Computed values

Task: estimate the r²SCAN result for Sr1 Te1 in P6₃/mmc.
Answer: formation energy -1.98 eV/atom

Q: What does AM05 give for CsNaS in P42/mmc?
A: The volume is 36.5 Å³/atom.
Experiment gives CsNaS (P4/nmm) a volume of 30.43 Å³/atom (diffraction).

Q: What does HSE give for C4 Hf1 Ta2 W1 in Pmm2 (remark: doubtful: it includes the strain energy of another functional's geometry)?
A: The formation energy is -0.58 eV/atom.

Task: estimate the r²SCAN result for hexagonal-diamond Ge in P6₃/mmc (-2% axial strain in the [11̄00] direction).
Answer: lattice constant a 3.941 Å, lattice constant c 6.613 Å, density 5.357 g/cm³, mean distance to the nearest neighbour 2.428 Å, shortest distance from Ge to its first shell of neighbours 2.428 Å and longest distance from Ge to its first shell of neighbours 2.466 Å
As measured, Ge (P63/mmc) has a = 3.986, c = 6.577 Å (nanostructure, synchrotron X-ray diffraction). As measured, unstrained Ge (Fd-3m) has a density of 5.323 g/cm³ (at STP).

Task: estimate the GGA-PBEsol result for calcite-type ScBO₃.
Answer: theoretical band gap 4.23 eV

Q: What does r²SCAN+SOC give for Ag1 As1 Sc2 Se2 in I4̄m2?
A: The theoretical band gap is 1.27 eV.

Q: What does MACE-MPA-0 (machine-learned potential) give for Pb3 Se5 Sn2 in R3̄m?
A: The volume is 29.1 Å³/atom.

Q: What does r²SCAN give for 33R-SiC?
A: The lowest optical phonon at the zone centre (negative if imaginary) is 85.96 cm⁻¹, the mean electronic relative permittivity is 6.609, the long-wavelength refractive index (mean over directions) is 2.571 and the birefringence (extraordinary less ordinary index) is 0.041.
In the lab, SiC (phase not stated) shows a refractive index of 2.68 (average index) and a size of the birefringence of 0.043 (single crystal, at 589 nm). In the lab, SiC (α) shows an electronic permittivity of 6.7 (from n squared).